Calculated properties

* Ti5C4H in I4/m, spin-orbit: if heavy: r2SCAN logarithmic mean energy of the phonons that couple 42.7 meV, London penetration depth without defects in r2SCAN, with any correction for spin-orbit coupling 65 nm, coherence length without defects in r2SCAN, with any correction for spin-orbit coupling 325 nm, spread of the superconducting gap over the Fermi surface in r2SCAN, with any correction for spin-orbit coupling 70 %, product of λ and the phonons' mean square energy in r2SCAN, with any correction for spin-orbit coupling 1173 meV²
* Ge2TeSe in R-3m: r2SCAN bulk modulus 57 GPa [experiment: Ge2TeSe (alloy, R3m): bulk modulus = 43 GPa (synchrotron powder XRD in a diamond anvil cell)]
* Nb2MoSiTe6 in Pnma: HSE06 calculated least direct gap 0.90 eV
* Ca5Ga6O14 in Cmc21, (110) surface: r2SCAN ionization potential 6.00 eV
* Ba2CdTaO6 in Fm-3m: r²SCAN+rVV10 plasma frequency along a 3.03 eV, plasma frequency along b 3.03 eV, plasma frequency along c 3.03 eV, highest plasma frequency of any direction 3.03 eV
* Ge4SiTe5 in R3m, temperature: 600, bands: hse06, carriers: electrons, doping: 19: phonons at Γ and the response to a field (r²SCAN+rVV10) static permittivity, as AMSET was given it 95.9, polar phonon's effective energy 21 meV
* La2Sn2O5S2 in I4/mmm, temperature: 300, mass of: Sn, mass: 178.5: Boltzmann equation in r²SCAN, with Sn's mass set to 178.5 mean width of the phonons, as a share of their frequency, at 300 K by the Boltzmann equation in r2SCAN, with one element's mass changed 12.4 %
* AgCuGeSe3 in Cc: r2SCAN bulk modulus 59 GPa